According to LDA, monoclinic TiSn₃S₆Se₂ in C2 (at 1 GPa) has an atomic volume of 21.8 Å³/atom.

According to PBEsol, orthorhombic Ta₃Co₅ in Cmmm (at 8 GPa) has an atomic volume of 12.4 Å³/atom.

According to MACE-MPA-0 (machine-learned potential), Co2Cu2NiAl5 in P-1 has an atomic volume of 12.2 Å³/atom.

At the rev-vdW-DF2 level, orthorhombic LuSe₅ in Cmcm (+3% biaxial strain in the (010) plane) shows an atomic volume of 27.5 Å³/atom.

At the PBE level, Pr2Co3Ga9 in Cmcm shows an atomic volume of 16.7 Å³/atom.

According to SevenNet-0 (machine-learned potential), rhombohedral Ga₄Al₂PSb₅ in R3 (-3% biaxial strain in the (10-10) plane) has an atomic volume of 27.8 Å³/atom.

At the PBEsol level, orthorhombic Pb₂Zn₃S₂Se₃ in Imm2 shows an atomic volume of 26.1 Å³/atom.

At the PBEsol level, tetragonal CoIr₂Pd₂ in I4/mmm shows an atomic volume of 13.5 Å³/atom.

According to PET-OMat-S (machine-learned potential), tetragonal RhAgIr₆ in P4/mmm has an atomic volume of 14.8 Å³/atom.

At the MACE-MPA-0 (machine-learned potential) level, tetragonal CoZn₃ in I4/mmm shows an atomic volume of 13.0 Å³/atom.

According to PBEsol, monoclinic Ti₆C₃N in C2 has an atomic volume of 11.7 Å³/atom.

At the PBEsol level, rhombohedral ordered In₀.₅Ga₀.₅P₀.₅Sb₀.₅ in R3m (+3% uniaxial strain along [11-20]) shows an atomic volume of 27.4 Å³/atom.

According to PBEsol, cubic BiTe in F-43m has an atomic volume of 44.9 Å³/atom. When BiTe (P-3m1) is measured, the volume is 33.89 Å³/atom (diffraction).

According to LDA, tetragonal MgCo₂Sn in P4/mmm has an atomic volume of 13.2 Å³/atom.

According to r2SCAN, orthorhombic ordered HgGe₀.₅Si₀.₅As₂ in Fmm2 has an atomic volume of 25.0 Å³/atom.

At the PBEsol level, rhombohedral RbAmO₂F₂ in R-3m shows an atomic volume of 17.0 Å³/atom.

At the CHGNet 0.3.0 (machine-learned potential) level, tetragonal Rh₈Ge in I4/mmm (-3% biaxial strain in the (110) plane) shows an atomic volume of 14.2 Å³/atom.

At the PBEsol+D3(BJ) level, tetragonal SrAu₂Zn₂ in P4/nmm shows an atomic volume of 20.0 Å³/atom.

According to r2SCAN, MgCu2HfSe4 in I-4 has an atomic volume of 23.8 Å³/atom.

At the r2SCAN level, orthorhombic NbV₂Ge₆ in C222 (-1.5% biaxial strain in the (010) plane) shows an atomic volume of 14.7 Å³/atom.

According to MEAM (force field), cubic CrMn₂Co in Fm-3m (+1.6% biaxial strain in the (110) plane) has an atomic volume of 12.0 Å³/atom.

At the r2SCAN level, rhombohedral RuCo₂Si₄ in R-3m shows an atomic volume of 13.1 Å³/atom.

At the HSE06 level, rhombohedral PbBiSbB₂O₇ in R3 shows an atomic volume of 13.6 Å³/atom.

According to PBEsol, TaNbW6 in P4/mmm has an atomic volume of 16.0 Å³/atom.

According to SevenNet-0 (machine-learned potential), CrCo3 in I4/mmm (+0.5% biaxial strain in the (001) plane) has an atomic volume of 10.7 Å³/atom.

At the PBEsol level, Sr3Cu2Fe2O5S2 in I4/mmm shows an atomic volume of 13.8 Å³/atom.

According to r2SCAN+D3(BJ), tetragonal La₂OS₂ in P4/nmm has an atomic volume of 24.0 Å³/atom.

At the r2SCAN level, cubic perovskite PbSnO₃ shows an atomic volume of 13.6 Å³/atom. In experiments on PbSnO3 (Fd-3m), the volume is 15.39 Å³/atom (diffraction).

According to LDA, orthorhombic ordered MgPbS₁.₅Se₀.₅ in Cmm2 has an atomic volume of 28.0 Å³/atom.

At the PBEsol level, orthorhombic BaAu₂VSe₄ in I222 (spins alternating (001) planes) shows an atomic volume of 25.9 Å³/atom.

At the PBEsol level, triclinic FeRuGa in P1 shows an atomic volume of 12.7 Å³/atom.

At the r2SCAN level, orthorhombic Tl₂PdS₂ in Cmc2₁ shows an atomic volume of 24.8 Å³/atom.